DFT results

Ti₂PtNiGe₂ (#160), -2% uniaxial strain along [0001] by DFT-PBEsol (remark: without LO-TO splitting) -> highest Γ-point phonon frequency 302 cm^-1
Sr3GaPO3 (P63/mmc) by SevenNet-0 (machine-learned potential) (remark: without LO-TO splitting) -> highest Γ-point phonon frequency 680 cm^-1
CoP₂O₆ (#162), on the lattice of CoAs2O6 by DFT-HSE06 (remark: without LO-TO splitting) -> highest Γ-point phonon frequency 823 cm^-1
TaW₂NbP₄ (#187) by PET-OMat-S (machine-learned potential) (remark: without LO-TO splitting) -> highest Γ-point phonon frequency 429 cm^-1
V₃Fe (#223), -2.25% biaxial strain in the (001) plane by DFT-r2SCAN (remark: without LO-TO splitting) -> highest Γ-point phonon frequency 385 cm^-1
Ba₃P₂O₈ (#166) by DFT-PBEsol (remark: without LO-TO splitting) -> highest Γ-point phonon frequency 1021 cm^-1; vs measured: highest zone-centre phonon = 1043 cm⁻¹ (powder, Raman)
TaRuAgNi (#47) by MACE-MPA-0 (machine-learned potential) (remark: without LO-TO splitting) -> highest Γ-point phonon frequency 231 cm^-1
AgCuSi (#216) by DFT-PBEsol (remark: without LO-TO splitting) -> highest Γ-point phonon frequency 293 cm^-1